{"compound": "CS14", "space_group": "#166", "system": "pressurized to 4 GPa", "method": "rVV10", "volume per atom [Å³ per atom]": 21.4, "experiment": "CS14 (R-3m) at ambient pressure: volume 25.30 Å³/atom (diffraction)"}
{"compound": "Ni5PtAl2", "space_group": "#139", "method": "PET-OMat-S (machine-learned potential)", "volume per atom [Å³ per atom]": 12.0}
{"compound": "K2SrPbI6", "space_group": "Fm-3m", "method": "PET-OMAD-S (machine-learned potential)", "volume per atom [Å³ per atom]": 49.6}
{"compound": "Nb3Mn5Co3Ga", "space_group": "#156", "method": "r2SCAN", "volume per atom [Å³ per atom]": 12.4}
{"compound": "CuInSiTe4", "space_group": "#82", "method": "PBEsol", "volume per atom [Å³ per atom]": 30.4}
{"compound": "K2AgF3", "space_group": "#164", "method": "PBEsol0", "volume per atom [Å³ per atom]": 16.9}
{"compound": "Ga4NPAs2", "space_group": "#156", "method": "PET-OMAD-S (machine-learned potential)", "volume per atom [Å³ per atom]": 19.1}
{"compound": "Ca2AgBiTe4", "space_group": "#10", "method": "LDA", "volume per atom [Å³ per atom]": 29.3}
{"compound": "Zr3NbAl2C2", "space_group": "#156", "method": "N12", "volume per atom [Å³ per atom]": 16.1}
{"compound": "Na2BrI", "space_group": "P4/mmm", "method": "r2SCAN0", "volume per atom [Å³ per atom]": 29.9}
{"compound": "Te", "space_group": "#152", "method": "TPSSh", "volume per atom [Å³ per atom]": 35.2, "experiment": "volume 33.77 Å³/atom (diffraction)"}
{"compound": "FeRuPd2", "space_group": "P3m1", "method": "PBEsol", "volume per atom [Å³ per atom]": 13.4}
{"compound": "BeCaO2", "space_group": "#122", "system": "under biaxial strain of +1% in the (001) plane", "method": "revTPSS", "volume per atom [Å³ per atom]": 10.3}
{"compound": "HfN", "space_group": "#194", "system": "under uniaxial strain of -0.75% in the [0001] direction", "method": "PET-OMAD-S (machine-learned potential)", "volume per atom [Å³ per atom]": 11.3, "experiment": "unstrained HfN (Fm-3m): volume 11.53 Å³/atom (diffraction)"}
{"compound": "WP4", "space_group": "#15", "method": "SevenNet-0 (machine-learned potential)", "volume per atom [Å³ per atom]": 16.3}
{"compound": "PtZr3S6Se2", "space_group": "#166", "method": "GFN1-xTB (tight binding)", "volume per atom [Å³ per atom]": 22.6}